Calculated properties

Calculations on a neutral Rh interstitial in Rb2KRhCl6 in P-3m1 (30-atom cell, from the pure elements) with PET-OMat-S (machine-learned potential) yield an energy of formation of 2.30 eV. Calculations on a neutral S vacancy in Cd5S2Se3 in I-4m2 (30-atom cell) with r2SCAN yield a mean outward NN displacement Δr around the defect of -0.267 Å and a maximum atomic displacement in the host lattice of 0.676 Å. Calculations on HgBa2S3 in No. 62 with RS-DDH yield a calculated largest energy gap near the Fermi level of 2.613 eV and a calculated energy gap between occupied and unoccupied states of 2.613 eV. Calculations on W substituting for Mo in TaNbMo2 in P4/mmm (25% W) with r2SCAN+SOC yield an electronic DOS in a window of about ±0.4 eV centered on the Fermi energy of 0.708 states/eV per atom. With r2SCAN+D3(BJ), we obtain for ZnRhSb in No. 216 a volume per atom of 18.4 Å^3/atom. Calculations on BiCuSe2 in No. 62 with r2SCAN yield an a of 6.534 Å, a lattice parameter b of 4.107 Å and a lattice constant c of 14.98 Å. With PBEsol, we obtain for Ca4Ir in I41/amd an electronic DOS in a window of about ±0.4 eV centered on the Fermi energy of 0.587 states/eV per atom, a VRH shear modulus G of 18.20 GPa, a VRH Young's modulus of 45.42 GPa, a c11 of 67.40 GPa, a c12 of 14.05 GPa and a c13 of 18.59 GPa. With r2SCAN, we obtain for neutral Y_i in AlY3O6 in No. 148 (40-atom cell) a total spin moment ms of the cell of 1 Bohr magnetons and a largest local spin magnetic moment μ_spin of 0.079 Bohr magnetons. With PET-MAD-S 1.6 (machine-learned potential), we obtain for neutral S_Hg (site 2 of 2) in Hg2SiS4 in No. 82 (35-atom cell, from the pure elements) (remark: doubtful) an energy of formation of 1.84 eV. Calculations on AlCu3Ni in No. 160 with r2SCAN yield a net spin moment of 0.05 μ_B/atom. Calculations on Pb2SeO4F2 in No. 15 with HSE06 yield an a of 14.29 Å, a lattice parameter b of 4.678 Å and a lattice constant c of 8.851 Å. Measurements on it find a = 14.078, b = 4.627, c = 8.863 Å (powder diffraction refinement, on the paper's own axes). Calculations on wurtzite BiIn with r2SCAN yield a volume per atom of 38.6 Å^3/atom. Experiment gives BiIn (P4/nmm) a volume of 29.88 Å³/atom (diffraction). With r2SCAN, we obtain for neutral v_Pt (site 3 of 4) in AlPt9Nb2 in No. 123 (24-atom cell) (remark: doubtful: the average over energy may be far from the value at the Fermi level itself, and can even change the other way) an electronic DOS in a window of about ±0.4 eV centered on the Fermi energy of 0.616 states/eV per atom. Calculations on PdSr3Ba in No. 36 with PBEsol yield a lowest zone-center optical phonon frequency (negative if imaginary) of 30.90 cm⁻¹. Calculations on a Pt2YCa(110) slab in No. 123 (12.2 Å film) with HSE06 yield a calculated bandgap of 0.00 eV. With r2SCAN, we obtain for Ag_Na (site 1 of 2) in TlLiNa2Cl6 in No. 146 (1 in 6) a calculated energy gap between occupied and unoccupied states of 1.703 eV. With PBEsol, we obtain for In4ScYN6 in No. 12 (remark: doubtful) a static k value of 44.1. Calculations on Cu substituting for Au in CoAuSn2 in P-3m1 (25% Cu) with r2SCAN yield an a of 4.075 Å, a lattice constant c of 5.257 Å, an average nearest-neighbor distance at the 8-coordinate dopant site of 2.718 Å and a change in average atomic volume of -1.785 %. With LDA, we obtain for a neutral P vacancy in a sheet of ZnPS3 (30-atom cell) a total spin moment ms of the cell of 1 Bohr magnetons and a largest local spin magnetic moment μ_spin of 0.252 Bohr magnetons. Calculations on a two-dimensional crystal of Li2TeI6 in No. 148 (2 layers) with r2SCAN+rVV10+SOC yield an average electron effective mass of 1.60 m_e. Calculations on a sheet of HfSnSSe3 in Pm (2 layers) with LDA yield an electronic DOS in a window of about ±0.2 eV centered on the Fermi energy of 0.233 states/eV per atom. With PET-OMat-S (machine-learned potential), we obtain for Sb substituting for P in IrPTe in P21/c (1 in 8) an energy of substitution of 0.97 eV. With rev-vdW-DF2, we obtain for an In3HfSc2(101) slab in No. 123 (9.2 Å film) a work function of 3.79 eV. Calculations on BaLaGeSn in No. 38 with HSE06 yield an electronic DOS in a window of about ±0.4 eV centered on the Fermi energy of 0.635 states/eV per atom. With r2SCAN, we obtain for the (10-10) surface of Zr6CN2 in P-31m (14.7 Å film) a work function of 3.05 eV. With HSE06, we obtain for K3HSe2O8 in No. 12 an average bond length from K to its 9 closest atoms of 2.974 Å. Calculations on V substituting for Ga in delafossite CuGaO2 in R-3m (25% V) with TASK yield a total spin moment ms of the cell of 2 Bohr magnetons and a largest local spin magnetic moment μ_spin of 1.925 Bohr magnetons. Calculations on Cu3Fr3Sb2 in No. 166 with r2SCAN yield a c33 of 35.86 GPa, a c44 of 7.42 GPa, a ν (Hill average) of 0.365, a longitudinal sound velocity vl (polycrystalline) of 2.005 km/s, a transverse wave speed cT in a polycrystalline solid of 0.925 km/s and a Debye temperature derived from elastic moduli of 93.34 K. With GAM, we obtain for neutral v_Cs (11-fold site) in CdCs3Br5 in No. 140 (36-atom cell) a total spin moment ms of the cell of 1 Bohr magnetons and a largest local spin magnetic moment μ_spin of 0.177 Bohr magnetons. Calculations on a two-dimensional crystal of kermesite (Sb2OS2) (1 layer) with BLYP+D3 (remark: doubtful: it includes the strain energy of another functional's geometry) yield an E_form of -0.48 eV/atom. Calculations on As_P (3-fold site) in ZnLaMg2P3 in No. 194 (1 in 18) with HSE06 yield a calculated largest energy gap near the Fermi level of 1.129 eV and a calculated energy gap between occupied and unoccupied states of 1.129 eV. Calculations on Tl_Al in AlNi4U in No. 216 (1 in 4) with r2SCAN yield an electronic DOS in a window of about ±0.4 eV centered on the Fermi energy of 1.567 states/eV per atom.